r2SCAN+rVV10 run on Li2CeCuCl8 (P-1) finished: dNN(Cu–Cl) = 2.31 Å, dNN(Li–Cl) = 2.47 Å, dNN(Ce–Cl) = 2.59 Å
r2SCAN meta-GGA run on hexagonal HoNiSn (#189) finished: Ho 5d partial density of states at the Fermi level per eV per Ho atom = 0.36, Ni 3d partial density of states at the Fermi level per eV per Ni atom = 0.31, Sn 5s partial density of states at the Fermi level per eV per Sn atom = 0.023, Sn 5p partial density of states at the Fermi level per eV per Sn atom = 0.19
r2SCAN+U run on rhombohedral Fe2(PO4)3 (#167) finished: principal EFG component Vzz at the Fe site = 0.74 ×10²¹ V/m², EFG asymmetry parameter η at the Fe site = 0.00, principal EFG component Vzz at the P site = -0.84 ×10²¹ V/m², EFG asymmetry parameter η at the P site = 0.87
r2SCAN+rVV10 run on Bi2WO4(TeO3)2 (C2/c) finished: electron m* (∥ b) = 0.83 m_e, electron effective mass in a direction tilted 8 degrees from the perpendicular to the ab plane = 1.1 m_e, me* (8° from [100]) = 4.6 m_e
r2SCAN meta-GGA run on barium tungstate-II finished: linear pressure coefficient of Eg = -44.6 meV/GPa, theoretical derivative of the band gap with respect to ln V = 2.55 eV, inverse volume compressibility = 57.2 GPa [expt.: BaWO4 (scheelite, I41/a): pressure slope of the gap = 8.9 meV/GPa (direct gap), bulk modulus = 57 GPa (powder x-ray diffraction under pressure)]
r2SCAN meta-GGA run on Ag3SiF7 (Cm) finished: C11 = 43.6 GPa, C12 = 30.5 GPa, C13 = 47.8 GPa, C22 = 64.0 GPa, C23 = 50.8 GPa, C33 = 77.5 GPa
r2SCAN+U+rVV10 run on monoclinic CsTi(C2O4)2·5H2O (#11) finished: C46 = -7.1 GPa
r2SCAN+U+rVV10 run on triclinic RbHgFe2I8 (#1) finished: mean Bader charge on rubidium atoms = 0.83 e, mean Bader charge on mercury atoms = 0.47 e, mean Bader charge on iron atoms = 1.08 e, mean Bader charge on iodine atoms = -0.43 e